* HfPdRuCu (P4/mmm), periodic 1/1 multilayer: PBEsol formation energy -0.49 eV/atom
* IrGe (Pnma): r2SCAN+SOC (remark: doubtful: it includes the strain energy of another functional's geometry) formation energy -0.31 eV/atom [experiment: formation enthalpy = -66.2 kJ/mol (by direct synthesis calorimetry)]
* AgCu (R$\bar{3}$m): r2SCAN formation energy 0.14 eV/atom
* ZrCrV$_4$C$_2$ (Amm2), periodic 1/1 multilayer: optB88-vdW (remark: doubtful: it includes the strain energy of another functional's geometry) formation energy -0.24 eV/atom
* HgP2 (P63/mmc): HSE06 (remark: doubtful: it includes the strain energy of another functional's geometry) formation energy 0.05 eV/atom
* RbKCu$_2$C$_4$ (P$\bar{4}$m2), periodic 1/1 multilayer: HSE06 formation energy 0.23 eV/atom
* TaSbRh6 (P4/mmm), 1 + 1 superlattice: r2SCAN+rVV10 (remark: doubtful: it includes the strain energy of another functional's geometry) formation energy -0.48 eV/atom
* α-MoB2 (P6/mmm): RPA@r2SCAN formation energy -0.27 eV/atom [experiment: formation enthalpy = -96.2 kJ/mol (hexagonal, 298 K)]